First-principles data

DFT (PBE) gives RbNi3Sn5 (space group P6/mmm) an E_form of -0.21 eV atom⁻¹.
r2SCAN meta-GGA predicts that cubic perovskite AgMgF3 has an E_form of -2.76 eV atom⁻¹.
r2SCAN meta-GGA predicts that Ba2AuAl (space group Amm2) has an E_form of -0.49 eV atom⁻¹.
r²SCAN+rVV10 gives CsLaPt4 (space group R-3m) an E_form of -0.67 eV atom⁻¹.
HSE06 hybrid DFT predicts that β-Li2TiO3 (space group C2/c) has an E_form of -2.75 eV atom⁻¹. Measurements on Li2TiO3 (C2/c) find a formation enthalpy of -1671 kJ/mol (298.15 K, National Bureau of Standards selected value).
r2SCAN meta-GGA gives K4Li6O5 (space group I4/mmm) an E_form of -1.62 eV atom⁻¹.
r2SCAN meta-GGA gives Dy2Ni2Sn (space group Immm) an E_form of -0.61 eV atom⁻¹.
r2SCAN meta-GGA predicts that zirconium pyroarsenate (ZrAs2O7) (space group C2/c) has an E_form of -2.04 eV atom⁻¹.
HSE06 hybrid DFT predicts that Cs2CdP2O7 (space group Pnma) has an E_form of -2.23 eV atom⁻¹.
r2SCAN meta-GGA gives Ti2SnH3 (space group I4/mmm) an E_form of -0.45 eV atom⁻¹.
r2SCAN meta-GGA gives Cs3CaH5 (space group P4/mmm) an E_form of -0.41 eV atom⁻¹.
r2SCAN meta-GGA predicts that PbThI6 (space group P-31c) has an E_form of -1.15 eV atom⁻¹.